Simulation summary

With PET-OMAD-S (machine-learned potential), we obtain for SrCa2Se3 in P-3m1 a volume of 26.7 Å³/atom. Calculations on GaAlBeTe3Se in P1 with DFT-HSE06 yield a volume of 27.2 Å³/atom. With HISS, we obtain for In2AuLaSi in Imm2 a volume of 22.9 Å³/atom. Calculations on MgSe in P42/mnm with DFT-r2SCAN (remark: without LO-TO splitting) yield an ω_max(Γ) of 316 cm-1. Calculations on CsRb2Au3Sb2 in R-3m with PET-OMAD-S+D3(BJ) (machine-learned potential) yield a minimum optical phonon frequency ω_min at the Γ point (imaginary modes negative) of 39.00 cm-1. With DFT-r2SCAN, we obtain for GaZn3Ni3 in R-3m (remark: doubtful) an electronic density of states near the Fermi level (within about 0.2 eV) of 0.330 states/eV per atom. Calculations on Zn3Be2S3Te2 in R3m with DFT-HSE06 yield a calculated band gap of 1.47 eV. Experiment gives GaTe (C2/m) a volume of 29.94 Å³/atom (diffraction). Calculations on GaTe in R-3m with r²SCAN+D3(BJ) yield a volume of 30.4 Å³/atom. With DFT-r2SCAN, we obtain for Cu3Cr in Pm-3m a calculated band gap of 0.00 eV. Calculations on InAl3N2PAs in Pmm2 with r²SCAN+rVV10 yield an electronic density of states near the Fermi level (within about 0.4 eV) of 0.112 states/eV per atom. Calculations on AlNi2Mo in P4/mmm (under +4.5% shear between [110] and [001]) with PBEsol+DMFT yield a calculated band gap of 0.00 eV. Calculations on Mg3Ca in Pm-3m (on the lattice of Mg3Y) with rMS-RPBEl (remark: doubtful) yield an average Fermi velocity of 7.685 10⁵ m/s. Calculations on CoTi2 in I4/mmm (under 8 GPa pressure) with r²SCAN+rVV10 yield a total magnetic moment per atom of 0.18 μ_B/atom. Calculations on SnSc2SiO7 in Cm with DFT-r2SCAN yield a me* of 0.63 m_0. Calculations on MnCr2 in Cmcm (under biaxial strain of -0.8% in the (010) plane) with DFT-PBEsol yield a volume of 10.8 Å³/atom. Calculations on Pb5SSe3Te in I4mm (-0.75% uniaxial strain along [001]) with WC yield an elastic strain energy of 0.631 meV/atom and a uniaxial stress (tension positive) of -0.943 GPa.